Simulation summary

Formula	Symmetry	Functional	Result	observed
Ba3Ti3O6(BO3)2	P-62m, #189	r²SCAN+rVV10	V/N 13 Å^3/atom	volume = 13.03 Å³/atom (diffraction)
MgZrAs2Se6	P2_1/c, #14	r²SCAN+rVV10	calculated density 5.08 g/cm3; energy relative to the most stable decomposition products 34 meV/atom; cohesive energy (E_coh) 3.82 eV/atom	-